Calculated properties

Hf2Ta3, (001)-oriented film, about 9 Å thick ({433} on the underlying cubic axes), with Zr for the outermost Hf
functional: DFT (PBEsol)
avg. NN distance r_NN: 2.742 angstrom
vertical height h between the lowest and highest atoms: 7.979 angstrom
nearest-neighbour distance from a substitution site to the rest of the slab: 2.859 angstrom

RbHg2InTe4 in I222, (010) surface, 4.4 Å film
functional: hybrid DFT (HSE06)
electron affinity χ: 3.01 eV

Mo3Pd13 in Amm2, neutral molybdenum vacancy (next to 1 Mo and 11 Pd), 32-atom cell, Mo-rich
functional: MS1
remark: doubtful: it includes the strain energy of another functional's geometry
defect formation energy: 1.69 eV

Bi3Te2S in P-3m1, V substituting for Bi (next to 3 S), 1 in 18
functional: PBEsol+DMFT
largest long-lived d-shell local moment in the paramagnetic state: 3.029 μ_B
maximum instantaneous local moment of a d shell: 3.230 μ_B

BaMg2PtSi in I4mm, neutral silicon interstitial, 25-atom cell, from the pure elements
functional: hybrid DFT (HSE06)
remark: doubtful: it includes the strain energy of another functional's geometry
defect formation energy: 0.76 eV

Pb3Sn2Se2Te3 in C2/m, (100) surface, 12.8 Å film
functional: DFT (PBEsol)
electron affinity χ: 4.10 eV

AsSeCl in P3m1
functional: TASK
electron effective mass: 0.35 m_0

Eu3Bi2S4F4 in I4/mmm
functional: rVV10
calculated E_gap: 0.00 eV

CuZrF6 in C2/m
functional: mBEEF
remark: doubtful
reciprocal of the direction-averaged inverse hole effective mass: 2.322 m_0

Ge5S2SeTe2 in Cm, (010) surface, 7.9 Å film
functional: hybrid DFT (HSE06)
calculated E_g (direct): 0.977 eV

Ir4Cu3Ni in Fmm2
functional: DFT (PBEsol)
cell volume per atom: 12.8 A^3/atom

BaRh2SnAs in I4mm, Zn substituting for As, 1 in 5
functional: optB88-vdW
remark: doubtful: it includes the strain energy of another functional's geometry
substitution energy: 0.81 eV

pyroxene-type BiGaO3, (001) surface, 19.8 Å film
functional: DFT (PBEsol)
surface formation energy: 1.29 J/m^2

SrMg6La5, (001)-oriented film, about 8 Å thick ({110} on the underlying cubic axes), with Lu for the outermost La
functional: HISS
workfunction: 3.40 eV

ScAgSe2 in P-3m1
functional: MACE-MPA-0 (machine-learned potential)
cell volume per atom: 22.1 A^3/atom

Zr3Ta2C5, (100)-oriented film, about 14 Å thick ({211} on the underlying cubic axes)
functional: DFT-LDA
workfunction: 4.80 eV

AuAlS2 in R-3m, (11-20) surface, 12.3 Å film
functional: hybrid DFT (HSE06)
calculated E_gap: 2.71 eV

IrCo7Si8 in R3, iron at the cobalt position (site 3 of 3), 1 in 14
functional: DFT (r2SCAN)
substitution energy: 0.60 eV

Mg3GaSn4 in Pmmm, Si substituting for Ga, 1 in 4
functional: r2SCAN-L
electronic DOS in a window of about ±0.4 eV centered on the Fermi energy: 0.439 states/eV per atom

Ta2Si in I4/mcm
functional: MS-B86bl
electronic DOS in a window of about ±0.4 eV centered on the Fermi energy: 0.577 states/eV per atom

Sr2Ni2SnSi3 in Cm
functional: HSEsol
calculated E_gap: 0.00 eV

HfIr6Si4 in P-6m2, neutral hafnium-on-iridium antisite defect (11-fold site), 33-atom cell, from the pure elements
functional: hybrid DFT (HSE06)
remark: doubtful: it includes the strain energy of another functional's geometry
defect formation energy: 0.25 eV

inverse Heusler Mn2CoAl
functional: DFT (r2SCAN)
net magnetization: 1.95 μ_B/atom
measured: saturation moment per atom = 0.5 μB (polycrystal, 5 K, SQUID magnetometry)

Sr3PbTe4 in Pmmm, neutral tellurium interstitial, 32-atom cell, from the pure elements
functional: MACE-MPA-0 (machine-learned potential)
defect formation energy: 2.02 eV